DFT-PBEsol gives ordered Sn$_{0.5}$Si$_{0.5}$O$_2$ in Cmmm (under biaxial strain of -2% in the (001) plane) a unit cell dimension a of 6.150 Å, a cell length b of 6.308 Å, a lattice parameter c of 2.999 Å, a density of 6.017 g/cm3, a mean distance to the closest neighbouring atom of 1.823 Å and a minimum distance from O to its nearest neighbors of 1.726 Å.
DFT-PBE predicts that SiO$_2$ (silicon dioxide) in C2 (under biaxial strain of +2% in the (001) plane) has a unit cell dimension a of 7.817 Å, a cell length b of 12.30 Å, a lattice parameter c of 4.924 Å, a density of 1.855 g/cm3, a mean distance to the closest neighbouring atom of 1.633 Å and a minimum distance from O to its nearest neighbors of 1.623 Å. Experimentally, unstrained SiO2 (hexagonal) has a density of 2650 kg/m³, or 2.65 g/cm³ (298 K).
DFT-PBE gives Ge2SSe3 in C2 a unit cell dimension a of 11.10 Å, a cell length b of 6.066 Å, a lattice parameter c of 5.943 Å, a density of 4.012 g/cm3, a mean distance to the closest neighbouring atom of 2.330 Å and a β angle of the conventional unit cell of 121.0 deg.
DFT-PBEsol gives NaSr2OsS6 in Fm-3m (at 1.5 GPa) a unit cell dimension a of 9.503 Å, a density of 4.495 g/cm3, a mean distance to the closest neighbouring atom of 2.524 Å, a minimum distance from Na to its nearest neighbors of 2.457 Å, a longest center-to-vertex distance in the Na coordination polyhedron of 2.457 Å and a (V − V$_0$)/V$_0$ of -2.568 %.
DFT-PBEsol gives LaMn$_4$Al$_8$ in I4/mmm (under biaxial strain of -0.75% in the (001) plane) a unit cell dimension a of 8.773 Å, a lattice parameter c of 5.149 Å, a density of 4.814 g/cm3, a mean distance to the closest neighbouring atom of 2.620 Å, a minimum distance from La to its nearest neighbors of 2.993 Å and a longest center-to-vertex distance in the La coordination polyhedron of 3.358 Å. In the lab, unstrained LaMn4Al8 (ThMn12 type, I4/mmm) shows a = 9.02, c = 5.16 Å.
DFT-PBEsol gives Ni$_3$Fe in R-3m (under biaxial strain of +3% in the (0001) plane) a unit cell dimension a of 2.532 Å, a lattice parameter c of 23.79 Å, a density of 8.749 g/cm3, a mean distance to the closest neighbouring atom of 2.462 Å, a minimum distance from Fe to its nearest neighbors of 2.461 Å and a longest center-to-vertex distance in the Fe coordination polyhedron of 2.532 Å.
DFT-PBE predicts that Fe$_2$HfSi$_2$ in Pbcm has a unit cell dimension a of 7.431 Å, a cell length b of 7.031 Å, a lattice parameter c of 5.016 Å, a density of 8.777 g/cm3, a mean distance to the closest neighbouring atom of 2.389 Å and a minimum distance from Hf to its nearest neighbors of 2.700 Å. In the lab, it shows a = 7.445, b = 7.054, c = 5.057 Å (orthorhombic HfFe2Si2 type, powder X-ray diffraction, on the paper's own axes).
DFT-PBE predicts that PdNiGe2 in P21/c (+1.5% biaxial strain in the (001) plane) has a unit cell dimension a of 7.160 Å, a cell length b of 5.690 Å, a lattice parameter c of 7.047 Å, a density of 8.346 g/cm3, a mean distance to the closest neighbouring atom of 2.446 Å and a minimum distance from Ni to its nearest neighbors of 2.413 Å.
DFT-PBEsol predicts that Ba$_2$LaNbO$_6$ in C2/m (under biaxial strain of -2.4% in the (001) plane) has a unit cell dimension a of 10.18 Å, a cell length b of 5.895 Å, a lattice parameter c of 6.180 Å, a density of 6.474 g/cm3, a mean distance to the closest neighbouring atom of 2.166 Å and a minimum distance from Ba to its nearest neighbors of 2.678 Å.
DFT-PBEsol gives Hf$_2$ZrTiO$_8$ in Pm (under biaxial strain of +3% in the (010) plane) a unit cell dimension a of 5.483 Å, a cell length b of 3.327 Å, a lattice parameter c of 7.798 Å, a density of 7.526 g/cm3, a mean distance to the closest neighbouring atom of 2.027 Å and a minimum distance from Ti to its nearest neighbors of 1.927 Å.
DFT-PBEsol predicts that ScBN$_2$ in P3m1 (under 5 GPa) has a unit cell dimension a of 3.000 Å, a density of 3.587 g/cm3, a mean distance to the closest neighbouring atom of 1.677 Å and an average distance from the B site to its 4 nearest neighbors of 1.718 Å.
DFT-PBE gives PbSrSn$_2$O$_6$ in I-42m a unit cell dimension a of 5.750 Å, a lattice parameter c of 8.369 Å, a density of 7.540 g/cm3, a mean distance to the closest neighbouring atom of 2.193 Å and a smallest separation between any lead atom and another atom of 2.646 Å.
DFT-r2SCAN predicts that TiTaNb2Ru4 in Amm2 has a unit cell dimension a of 4.335 Å, a cell length b of 6.593 Å, a lattice parameter c of 8.658 Å, a density of 10.99 g/cm3, a mean distance to the closest neighbouring atom of 2.674 Å and a minimum distance from Ta to its nearest neighbors of 2.673 Å.
DFT-PBEsol gives Pb2TiSnO6 in Pmm2 (+1% biaxial strain in the (100) plane) a unit cell dimension a of 3.969 Å, a cell length b of 8.015 Å, a lattice parameter c of 4.187 Å, a density of 8.440 g/cm3, a mean distance to the closest neighbouring atom of 2.051 Å and a minimum distance from Ti to its nearest neighbors of 1.768 Å.
DFT-PBEsol gives RuCoIrNiSi$_8$ in Pmm2 a unit cell dimension a of 3.833 Å, a cell length b of 5.590 Å, a lattice parameter c of 7.742 Å, a density of 6.362 g/cm3 and a mean distance to the closest neighbouring atom of 2.335 Å.
DFT-PBEsol predicts that ilmenite-type magnesium metastannate in R-3 (under biaxial strain of -0.5% in the (0001) plane) has a unit cell dimension a of 5.253 Å, a lattice parameter c of 14.15 Å, a density of 5.628 g/cm3, a mean distance to the closest neighbouring atom of 2.040 Å, a minimum distance from O to its nearest neighbors of 2.037 Å and a longest center-to-vertex distance in the O coordination polyhedron of 2.183 Å. In experiments on unstrained MgSnO3 (ilmenite, R-3), a = 5.25, c = 14.09 Å (X-ray diffraction).
DFT-PBEsol gives Nb$_2$CN in P3m1 ([1-100] axis strained uniaxially by +3.6%) a unit cell dimension a of 3.338 Å, a lattice parameter c of 5.710 Å, a density of 6.562 g/cm3, a mean distance to the closest neighbouring atom of 2.017 Å, a minimum distance from N to its nearest neighbors of 2.015 Å and a longest center-to-vertex distance in the N coordination polyhedron of 2.097 Å.
DFT-PBE predicts that K$_3$Cl$_2$Br in P-3m1 (under biaxial strain of +1% in the (0001) plane) has a unit cell dimension a of 5.502 Å, a lattice parameter c of 6.786 Å, a density of 2.502 g/cm3, a mean distance to the closest neighbouring atom of 3.310 Å, a minimum distance from Br to its nearest neighbors of 3.393 Å and a longest center-to-vertex distance in the Br coordination polyhedron of 3.400 Å.
DFT-PBEsol gives ordered In$_{0.75}$Ga$_{0.25}$P in Pmmm a unit cell dimension a of 3.787 Å, a cell length b of 3.806 Å, a lattice parameter c of 11.07 Å, a density of 5.601 g/cm3, a mean distance to the closest neighbouring atom of 2.702 Å and a minimum distance from P to its nearest neighbors of 2.581 Å.
DFT-PBEsol gives a sheet of BiSbS3 a unit cell dimension a of 3.928 Å, a mean distance to the closest neighbouring atom of 2.725 Å and a thickness between the outermost atoms of 6.534 Å.
DFT-PBE gives LaNbSe$_4$ in I4$_1$/a (under biaxial strain of -2% in the (001) plane) a unit cell dimension a of 6.612 Å, a lattice parameter c of 15.64 Å, a density of 5.320 g/cm3, a mean distance to the closest neighbouring atom of 2.526 Å, a minimum distance from Nb to its nearest neighbors of 2.418 Å and a longest center-to-vertex distance in the Nb coordination polyhedron of 2.418 Å.
DFT-PBEsol predicts that ZrPtSi2 in Pmc21 (+2% uniaxial strain along [010]) has a unit cell dimension a of 3.018 Å, a cell length b of 7.058 Å, a lattice parameter c of 6.099 Å, a density of 8.756 g/cm3, a mean distance to the closest neighbouring atom of 2.553 Å and a minimum distance from Si to its nearest neighbors of 2.451 Å.
DFT-PBE predicts that Zr$_4$CdAlC$_2$ in P-6m2 (under biaxial strain of +0.75% in the (0001) plane) has a unit cell dimension a of 3.346 Å, a lattice parameter c of 14.90 Å, a density of 6.073 g/cm3, a mean distance to the closest neighbouring atom of 2.509 Å, a minimum distance from Cd to its nearest neighbors of 3.222 Å and a longest center-to-vertex distance in the Cd coordination polyhedron of 3.346 Å.
DFT-PBE predicts that TaW$_3$Mo$_3$ in Cm (under biaxial strain of +0.5% in the (001) plane) has a unit cell dimension a of 18.44 Å, a cell length b of 4.523 Å, a lattice parameter c of 2.753 Å, a density of 14.83 g/cm3, a mean distance to the closest neighbouring atom of 2.740 Å and a minimum distance from Mo to its nearest neighbors of 2.728 Å.